Computed values

the Zr-Ag-Tl compound Zr2Ag2Tl (space group I4/mmm) was studied in r2SCAN, where its formation energy equals -0.06 eV/atom.

Within r2SCAN, cesium titanium copper arsenide (CsTi2Cu2As4) (space group C222) is found to have a formation energy of -0.55 eV/atom.

yttrium mercury telluride (Y4HgTe3) (space group Cmmm) was studied in r2SCAN+rVV10, where its formation energy equals -1.35 eV/atom.

zirconium platinum silicide (ZrPtSi) (space group Pnma) was studied in r2SCAN, where its formation energy equals -1.24 eV/atom.

CsKSn2O3 (space group Cm) was studied in r2SCAN, where its formation energy equals -1.54 eV/atom.

Within r2SCAN+rVV10, B2O5Ti (space group Amm2) is found to have a formation energy of -2.71 eV/atom.

Within r2SCAN, strontium calcium lanthanum nitride (SrCaLaN2) (space group P3m1) is found to have a formation energy of -1.07 eV/atom.

BiPdSe (space group P213) was studied in r2SCAN+rVV10, where its formation energy equals -0.42 eV/atom.

barium thorium telluride (BaThTe4) (space group C2/m) was studied in r2SCAN+rVV10, where its formation energy equals -1.48 eV/atom.

Experiment gives YMg (Pm-3m) a formation enthalpy of -25.3 kJ/mol (by calorimetry). the Y-Mg compound YMg (space group Fd-3m) was studied in r2SCAN, where its formation energy equals 0.11 eV/atom.

B2Br3H6Sb (space group Cm) was studied in r2SCAN+rVV10, where its formation energy equals -0.22 eV/atom.

Within r2SCAN, the La-Ir-In compound LaIrIn5 (space group P4/mmm) is found to have a formation energy of -0.53 eV/atom.

Zr6RhTe2 (space group P-62m) was studied in r2SCAN, where its formation energy equals -0.73 eV/atom.

Within r2SCAN, PPtSb (space group Pca21) is found to have a formation energy of -0.57 eV/atom.

Within r2SCAN+rVV10, beryllium aluminum telluride (BeAl2Te4) (space group I-42m) is found to have a formation energy of -0.51 eV/atom.

Experimentally, Mg2Pt (I4/mcm) has a formation enthalpy of -195.6 kJ/mol (powder, 298 K, solution calorimetry in tin). Within r2SCAN, the Mg-Pt compound Mg2Pt (space group Pnma) is found to have a formation energy of -0.71 eV/atom.

strontium yttrium arsenide (Sr2Y4As3) (space group P-3m1) was studied in r2SCAN+rVV10, where its formation energy equals -1.16 eV/atom.

SrAgBi2O6 (space group Cmmm) was studied in r2SCAN, where its formation energy equals -1.33 eV/atom.

ErGeNbO6 (space group P312) was studied in r2SCAN, where its formation energy equals -2.84 eV/atom.

Within HSE06+D3, IInTe (space group P21/c) is found to have a formation energy of -0.48 eV/atom.

AlPS4 (space group I222) was studied in rev-vdW-DF2, where its formation energy equals -0.60 eV/atom.

Within r2SCAN, strontium platinum silicide (SrPtSi) (space group P213) is found to have a formation energy of -1.09 eV/atom.

FHfLuO3 (space group P21) was studied in r2SCAN, where its formation energy equals -3.93 eV/atom.

Li2OSb2Sc2 (space group I4/mmm) was studied in r2SCAN+rVV10, where its formation energy equals -1.52 eV/atom.

Within r2SCAN, ordered Sc0.2In0.8N (space group Cmc21) is found to have a formation energy of -0.45 eV/atom.

Cs2CdBr4 (space group P21/m) was studied in r2SCAN+rVV10, where its formation energy equals -1.64 eV/atom.

Be2P2S6 (space group C2/m) was studied in r2SCAN+rVV10, where its formation energy equals -0.48 eV/atom.

Measurements on Be4B (P4/nmm) find a formation enthalpy of -18.8 kcal/mol (298 K). Within r2SCAN, beryllium boride (Be4B) (space group P-3m1) is found to have a formation energy of 0.31 eV/atom.

Within r2SCAN, the Hf-Au-Ga compound HfAuGa (space group P63mc) is found to have a formation energy of -0.59 eV/atom.

Within PBE, Br3GeLi (space group R-3) is found to have a formation energy of -0.94 eV/atom.

lithium ruthenium phosphide (LiRuP) (space group P4/nmm) was studied in r2SCAN, where its formation energy equals -0.78 eV/atom.

Within r2SCAN, terbium palladium copper phosphide (TbPdCuP2) (space group I-4m2) is found to have a formation energy of -0.87 eV/atom.